First-principles data

formula; symmetry; case; functional; remark; result; lab value
rhombohedral YScIn₂N₄; R3̄m, No. 166; -; GGA-PBEsol; without LO-TO splitting; highest phonon wavenumber at q = 0 (without LO–TO splitting) 578 cm⁻¹; -
hexagonal TiAgPt₂; P6̄m2, No. 187; lattice fixed to that of TiAgAl₂; LDA; -; total magnetic moment per atom 0.0 μB/atom; -
β-HGaO₂; -; -; GGA-PBEsol; -; "ρ_calc 5.456 g/cm^3; avg. NN distance rNN 1.381 Å; lattice parameter along the a axis 2.970 Å; lattice parameter b 4.296 Å; c lattice constant 4.901 Å; Ga-site bond length averaged over the 6 nearest neighbours 2.004 Å"; HGaO2 (orthorhombic, Pnma): density = 5.23 g/cm³ (298 K)
cubic tin(II) telluride; -; under 3 GPa; GGA-PBEsol; -; volume 29 Å³/atom; SnTe (Fm-3m) at ambient pressure: volume = 31.55 Å³/atom (diffraction)